Computed values

1. tetragonal niobium arsenide (No. 109), -2.4% equibiaxial strain in (100): HISS+SOC computed band gap 0.00 eV [observed: unstrained NbAs (I41md): band gap 0 eV (metallic, no gap)]
2. CaGeO3 perovskite (Pnma), -0.5% uniaxial strain along [001]: SevenNet-l3i5 (machine-learned potential) volume 10.8 Å³ per atom [observed: unstrained CaGeO3 (Pnma): volume 10.32 Å³/atom (diffraction)]
3. orthorhombic KZrF5 (No. 71), -0.5% equibiaxial strain in (001): DD-r2SCANH computed smallest direct gap 12.81 eV
4. orthorhombic ZrAgPdAu (No. 47): vdW-DF-cx volume 17.6 Å³ per atom
5. monoclinic ordered Cd0.5Zn0.5Sn0.5Ge0.5O2 (No. 6): r2SCAN shortest distance from Ge to its first shell of neighbours 1.940 Å, longest distance from Ge to its first shell of neighbours 2.570 Å
6. Cd4SnTe5 (R3m), on the lattice of Cd4ZnTe5: PBEsol (remark: without LO-TO splitting) top optical phonon 175 cm⁻¹
7. trigonal BaFeTeO6 (No. 149): PBE0 largest spin moment on one atom 2.110 μB
8. Na4AuIBrCl (P2/m), +1.6% uniaxial strain along [001]: HSE06 computed smallest direct gap 2.849 eV
9. monoclinic ordered Hf0.5Zr0.5Ta0.5Nb0.5Ge (No. 15): mBEEF energy of formation -0.68 eV per atom
10. tetragonal ordered NaGa0.5Al0.5O2 (No. 82): r2SCAN computed smallest direct gap 4.358 eV
11. cubic FrPbF3 (No. 221): MS-PBEl volume 24.0 Å³ per atom
12. Ir4Bi4TeSe3 (R3): r2SCAN+SOC (remark: doubtful: it includes the strain energy of another functional's geometry) energy of formation -0.24 eV per atom
13. HfZr2Cu (P4/mmm): PBEsol energy of formation -0.10 eV per atom
14. tetragonal YNi2Si2 (No. 139): PBEsol density of states within about 0.4 eV of the Fermi level 0.652 states/eV per atom, highest zone-centre vibration of the computed cell 407.3 cm⁻¹
15. tetragonal MgIrCu2 (No. 123): PBEsol density of states within about 0.2 eV of the Fermi level 0.530 states/eV per atom, mean Fermi velocity 5.100 10⁵ m/s, shear modulus (Hill average) 65.25 GPa, Young's modulus (Hill average) 172.8 GPa, elastic constant C11 214.7 GPa, elastic constant C12 123.4 GPa
16. tetragonal CuAl2Se4 (No. 111): r2SCAN density of states within about 0.2 eV of the Fermi level 0.595 states/eV per atom
17. tetragonal ordered Mg0.2Cd0.8S0.6Te0.4 (No. 119): PBEsol computed band gap 0.85 eV
18. orthorhombic ZnAgAsO4 (No. 63): MACE-MPA-0+D3(BJ) (machine-learned potential) volume 12.5 Å³ per atom
19. tetragonal AuInSb2 (No. 99): PBEsol volume 23.4 Å³ per atom
20. tetragonal Ba2IrH5 (No. 107): MACE-MPA-0 (machine-learned potential) energy of formation -0.62 eV per atom
21. Mo3Mn (Cmmm): HSE03 (remark: doubtful) lowest optical phonon at the zone centre (negative if imaginary) 82.27 cm⁻¹
22. tetragonal ZrAl (No. 123): PBEsol density of states within about 0.2 eV of the Fermi level 0.752 states/eV per atom, mean Fermi velocity 4.909 10⁵ m/s, Drude plasma energy (mean over directions) 5.419 eV, Drude plasma energy (in the basal plane) 5.738 eV, Drude plasma energy (along c) 4.718 eV, resistivity times mean free path, ρλ (mean over directions) 9.310 10⁻¹⁶ Ω m²
23. trigonal tellurium (No. 152): B1WC volume 32.6 Å³ per atom [observed: volume 33.94 Å³/atom (diffraction)]
24. monoclinic SrGa4O7 (No. 15), +0.75% [010] uniaxial strain: SCAN0 computed smallest direct gap 5.333 eV
25. tetragonal ordered In0.5Ga0.5S (No. 140): mBEEF volume 23.5 Å³ per atom
26. RaSnO3 (Pm-3m): LDA energy of formation -2.57 eV per atom
27. trigonal Sn3Te2Se (No. 164): r2SCAN lowest optical phonon at the zone centre (negative if imaginary) -50.56 cm⁻¹
28. tetragonal CsTlSe (No. 129): r2SCAN volume 39.0 Å³ per atom
29. tetragonal AgCuAl2Te4 (No. 82): LDA computed band gap 0.88 eV
30. tetragonal SrGaAlS4 (No. 125): PBEsol lowest optical phonon at the zone centre (negative if imaginary) 58.14 cm⁻¹, mean electronic relative permittivity 5.210, long-wavelength refractive index (mean over directions) 2.283, birefringence (extraordinary less ordinary index) 0.202
31. TiCu3 (P4/mmm): PET-OMAD-S (machine-learned potential) volume 12.4 Å³ per atom
32. cubic ScAu5 (No. 216): HSE06 bulk modulus 133 GPa